{"compound": "rhombohedral CaMgBiBr", "space_group": "R-3m, no. 166", "method": "HSE06+D3", "computed smallest direct gap [eV]": 2.019}
{"compound": "tetragonal Ba3Sc2Cu2O5S2", "space_group": "I4/mmm, no. 139", "system": "-1.5% uniaxial strain along [001]", "method": "r²SCAN50", "computed energy gap [eV]": 5.90, "experiment": "unstrained Ba3Sc2Cu2O5S2 (I4/mmm): band gap = 3.27 eV (powder, diffuse reflectance)"}
{"compound": "MnCo2In", "space_group": "Fm-3m", "method": "HSEsol", "remark": "doubtful; without LO-TO splitting", "highest optical phonon frequency at Γ [1/cm]": 233}
{"compound": "CdZnSSe", "space_group": "P3m1", "system": "-0.8% biaxial strain in the (0001) plane", "method": "DFT-PBEsol", "remark": "without LO-TO splitting", "highest optical phonon frequency at Γ [1/cm]": 330}
{"compound": "rhombohedral LiKO", "space_group": "R3m, no. 160", "method": "DFT-PBEsol", "elastic stiffness constant C11 [GPa]": 82.91, "elastic stiffness constant C12 [GPa]": 22.56, "elastic stiffness constant C13 [GPa]": 15.31, "elastic stiffness constant C33 [GPa]": 89.32, "elastic stiffness constant C44 [GPa]": 0.42}
{"compound": "BaCa3Zn2", "space_group": "P4mm", "method": "DFT-PBEsol", "remark": "without LO-TO splitting", "highest optical phonon frequency at Γ [1/cm]": 172}
{"compound": "rhombohedral AuGaO2", "space_group": "R-3m, no. 166", "system": "at 10 GPa", "method": "DFT (r2SCAN)", "volume [Å^3/atom]": 11.4}
{"compound": "rhombohedral ordered In0.25Ga0.75P0.75As0.25", "space_group": "R3m, no. 160", "method": "hybrid DFT (HSE06)", "remark": "doubtful: it includes the strain energy of another functional's geometry", "E_form [eV per atom]": -0.42}
{"compound": "2H-gallium(II) sulfide", "method": "r²SCAN+D3(BJ)", "volume [Å^3/atom]": 21.5, "experiment": "volume = 21.57 Å³/atom (diffraction)"}
{"compound": "monoclinic ordered SnS0.5Se0.25Te0.25", "space_group": "Cm, no. 8", "method": "PET-OMAD-S (machine-learned potential)", "volume [Å^3/atom]": 26.1}
{"compound": "ZrPdAgSn", "space_group": "F-43m", "method": "AM05", "volume [Å^3/atom]": 18.2}
{"compound": "tetragonal K2HgSiSe4", "space_group": "I-42m, no. 121", "method": "hybrid DFT (HSE06)", "remark": "without LO-TO splitting", "highest optical phonon frequency at Γ [1/cm]": 411}
{"compound": "orthorhombic manganese(II) telluride (MnTe)", "space_group": "Cmc2_1, no. 36", "system": "+2.4% uniaxial strain along [100]", "method": "DFT (LDA)", "largest local spin magnetic moment μ_spin [μB]": 4.482, "experiment": "unstrained MnTe (NiAs type, P63/mmc): ordered moment = 5 μB (for Mn)"}
{"compound": "monoclinic CsAlSe3", "space_group": "Cc, no. 9", "method": "BEEF-vdW", "directionally averaged hole effective mass (harmonic mean) [m0]": 1.800, "Voigt–Reuss–Hill shear modulus [GPa]": 3.94, "Young's modulus (Voigt–Reuss–Hill average) [GPa]": 10.60, "polycrystalline Poisson's ratio ν (Hill average)": 0.343, "isotropic aggregate VP [km/s]": 2.126}
{"compound": "MgV2O6", "space_group": "C2/m", "system": "at 4 GPa", "method": "PET-MAD-S 1.6 (machine-learned potential)", "volume [Å^3/atom]": 10.6, "experiment": "MgV2O6 (C2/m) at ambient pressure: volume = 11.28 Å³/atom (diffraction)"}
{"compound": "Cs3AgO2", "space_group": "Ibam", "method": "DFT-PBEsol", "remark": "doubtful", "directionally averaged hole effective mass (harmonic mean) [m0]": 2.517}
{"compound": "tetragonal ordered Mg0.5Cd0.5GeP2", "space_group": "I-4, no. 82", "method": "DD-r²SCANH", "computed energy gap [eV]": 2.19}
{"compound": "orthorhombic LaMn2SbAs", "space_group": "Cmcm, no. 63", "method": "rev-vdW-DF2", "net spin moment [μB/atom]": 0.76}
{"compound": "orthorhombic RbNa2H3", "space_group": "Immm, no. 71", "system": "+1.5% uniaxial strain along [001], other dimensions held", "method": "hybrid DFT (HSE06)", "remark": "without LO-TO splitting", "highest optical phonon frequency at Γ [1/cm]": 856}
{"compound": "LiNbO3-type zinc metatitanate", "space_group": "R3c, no. 161", "system": "+3% biaxial strain in the (0001) plane", "method": "DD-r²SCANH", "computed energy gap [eV]": 4.94, "experiment": "unstrained ZnTiO3 (R-3): band gap = 3.1 eV"}
{"compound": "orthorhombic V5Ga", "space_group": "Cmmm, no. 65", "method": "DFT (r2SCAN)", "DOS within ~0.2 eV of EF [states/eV per atom]": 0.952}
{"compound": "rhombohedral LuH2Br", "space_group": "R-3m, no. 166", "method": "DD-r²SCANH", "computed smallest direct gap [eV]": 3.435}
{"compound": "AgGeNO", "space_group": "Pmc21", "method": "r²SCAN+D3(BJ)-ATM", "electron effective mass m* [m0]": 0.41}
{"compound": "tetragonal SrHg2Si2", "space_group": "I4/mmm, no. 139", "method": "hybrid DFT (HSE06)", "computed energy gap [eV]": 0.00}